Calculated properties

r2SCAN gives CdPbF6 (cadmium lead fluoride) (R-3, #148) (in the unit cell of ZnPbF6) (remark: without LO-TO splitting) a highest Γ-point phonon frequency of 555 cm-1.
PBEsol predicts that SrCoF6 (strontium cobalt fluoride) (R-3m, #166) (+1.5% strain applied along the [1-100] axis) (remark: doubtful; without LO-TO splitting) has a highest Γ-point phonon frequency of 614 cm-1.
PBEsol predicts that La2HfZrO7 (lanthanum hafnium zirconium oxide) (Cm, #8) (at 10 GPa) (remark: without LO-TO splitting) has a highest Γ-point phonon frequency of 678 cm-1.
PBEsol predicts that Zn3Se2Te (Imm2) (remark: without LO-TO splitting) has a highest Γ-point phonon frequency of 219 cm-1.
In the lab, unstrained SnS2 (P-3m1) shows a highest zone-centre phonon of 339 cm⁻¹ (single crystal, room-temperature far-infrared reflectivity). r2SCAN gives tin(IV) sulfide (Fd-3m, #227) (-1.2% strain applied along the [001] axis) (remark: without LO-TO splitting) a highest Γ-point phonon frequency of 323 cm-1.
r2SCAN gives Ga6N5P (P31m) (remark: without LO-TO splitting) a highest Γ-point phonon frequency of 661 cm-1.
PBEsol gives Ca2AlTaO6 (Fm-3m) (remark: without LO-TO splitting) a highest Γ-point phonon frequency of 910 cm-1.
HSE06 predicts that Ni5ZnSe (nickel zinc selenide) (P4/mmm, #123) (remark: without LO-TO splitting) has a highest Γ-point phonon frequency of 290 cm-1.
PBEsol gives Cd1 Hf2 Mg2 O8 Zn1 (Imm2, #44) (in the unit cell of Mg2ZnCdPt2O8) (remark: without LO-TO splitting) a highest Γ-point phonon frequency of 719 cm-1.
MACE-MPA-0 (machine-learned potential) gives aluminum monoxycarbide (R-3m, #166) ((11-20) plane strained biaxially by +2%) (remark: without LO-TO splitting) a highest Γ-point phonon frequency of 633 cm-1.
r²SCAN+D3(BJ) predicts that Hf2 S4 Se2 Sn1 (P-3m1, #164) (remark: without LO-TO splitting) has a highest Γ-point phonon frequency of 324 cm-1.
HSE06 predicts that Ni3Pd (Pm-3m) (on the lattice of Ni3Fe) (remark: without LO-TO splitting) has a highest Γ-point phonon frequency of 314 cm-1.
PET-OMAD-S (machine-learned potential) predicts that the Ir-Cu-Zn-Al compound IrCuZnAl (I-4m2, #119) (remark: without LO-TO splitting) has a highest Γ-point phonon frequency of 300 cm-1.
r2SCAN predicts that Pb2Sn2CdTe5 (lead tin cadmium telluride) (P3m1, #156) (remark: without LO-TO splitting) has a highest Γ-point phonon frequency of 162 cm-1.
PBEsol predicts that EuInAlGe2 (europium indium aluminum germanide) (P3m1, #156) (remark: without LO-TO splitting) has a highest Γ-point phonon frequency of 261 cm-1.
PET-OMAD-S (machine-learned potential) predicts that the Mo-Ru-Al compound MoRu3Al2 (P4/mmm, #123) (remark: without LO-TO splitting) has a highest Γ-point phonon frequency of 366 cm-1.
PBEsol predicts that In5NP2As2 (R3m) (-2.4% biaxial strain in the (0001) plane, other dimensions held) (remark: without LO-TO splitting) has a highest Γ-point phonon frequency of 514 cm-1.
Experiment gives Cu2ZnSnSe4 (I-4) at ambient pressure a highest zone-centre phonon of 236 cm⁻¹ (powder, Raman). r2SCAN gives kesterite CZTSe (I-4, #82) (at 4.5 GPa) (remark: without LO-TO splitting) a highest Γ-point phonon frequency of 246 cm-1.
EAM (force field) predicts that the Mg-Zr-Co compound MgZrCo (Cmcm, #63) (remark: doubtful: it relaxed to a cell whose proportions differ from the given one's by over 8%; without LO-TO splitting) has a highest Γ-point phonon frequency of 334 cm-1.
r2SCAN predicts that Ga2Al3P4As (Imm2) (+1.2% biaxial strain in the (010) plane) (remark: without LO-TO splitting) has a highest Γ-point phonon frequency of 461 cm-1.
SevenNet-0 (machine-learned potential) predicts that InAlP2 (indium aluminum phosphide) (R3m, #160) (remark: without LO-TO splitting) has a highest Γ-point phonon frequency of 409 cm-1.
PET-MAD-S 1.6+D3(BJ) (machine-learned potential) gives Br1 H1 I1 Sc1 (P63mc, #186) (in the unit cell of YHBrI) (remark: without LO-TO splitting) a highest Γ-point phonon frequency of 900 cm-1.
r2SCAN gives Al2 Ga1 P1 Sb2 (P3m1, #156) (remark: without LO-TO splitting) a highest Γ-point phonon frequency of 427 cm-1.
LDA gives δ1-molybdenum mononitride (remark: without LO-TO splitting) a highest Γ-point phonon frequency of 521 cm-1.
PBEsol predicts that AgCuGa2Se4 (I-42m) (remark: without LO-TO splitting) has a highest Γ-point phonon frequency of 255 cm-1.
PBEsol predicts that the Ni-Au-Ag compound NiAu4Ag (P4/mmm, #123) (strained +1.5% in shear between [100] and [001]) (remark: without LO-TO splitting) has a highest Γ-point phonon frequency of 221 cm-1.
r2SCAN gives NaAlSbH (P63mc) (remark: without LO-TO splitting) a highest Γ-point phonon frequency of 1680 cm-1.
r2SCAN predicts that RbKMgH4 (I4mm) (at 20 GPa) (remark: without LO-TO splitting) has a highest Γ-point phonon frequency of 1810 cm-1.
Measurements on ZnTe (F-43m) find a highest zone-centre phonon of 176.8 cm⁻¹ (inelastic neutron scattering at room temperature). r2SCAN gives zinc telluride (P6422, #181) (remark: without LO-TO splitting) a highest Γ-point phonon frequency of 190 cm-1.
PBEsol gives AlGa3Te6 (P1) (remark: without LO-TO splitting) a highest Γ-point phonon frequency of 336 cm-1.
PET-OMat-S (machine-learned potential) predicts that the Ta-Au-Pt-Ni compound TaAuPtNi (I-4m2, #119) (remark: without LO-TO splitting) has a highest Γ-point phonon frequency of 191 cm-1.
r2SCAN gives Ag1 K5 O2 S1 (P4/mmm, #123) (remark: without LO-TO splitting) a highest Γ-point phonon frequency of 548 cm-1.